First-principles data

Formula & Symmetry & Case & Method & Remark & Highest Γ-point phonon frequency [1/cm] & measured \\
\hline
In$_4$PN$_2$Sb & P$\bar{4}$m2 & - & HSE12 & without LO-TO splitting & 471 & - \\
scandium indium oxide Sc$_3$InO$_6$ & P$\bar{3}$m1 & - & DFT-PBEsol & without LO-TO splitting & 657 & - \\
In$_3$BN$_2$As$_2$ & Cm & lattice parameters set to Ga$_3$BN$_2$As$_2$ values & DFT-r2SCAN & without LO-TO splitting & 999 & - \\
MgAl2O4 spinel & Fd-3m & -3% biaxial strain in the (110) plane & DFT-r2SCAN & without LO-TO splitting & 813 & unstrained MgAl2O4 (cubic spinel, Fd-3m): highest zone-centre phonon = 768 cm⁻¹ (single crystal, confocal Raman) \\
CaZnSn intermetallic & C2/m & - & PET-MAD-S 1.6 (machine-learned potential) & without LO-TO splitting & 199 & - \\
β-CuCNS & P6$_3$mc & - & r2SCAN+D3(BJ) & without LO-TO splitting & 2213 & CuCNS (3-layer polytype, R3m): highest zone-centre phonon = 2173 cm⁻¹ (powder, Raman) \\
cobalt telluride CoTe$_5$ & P2/m & pressure: 2 GPa & DFT-PBEsol & without LO-TO splitting & 245 & - \\
potassium ruthenium selenide KRuSe$_2$ & R3m & - & PET-OMat-S (machine-learned potential) & without LO-TO splitting & 201 & - \\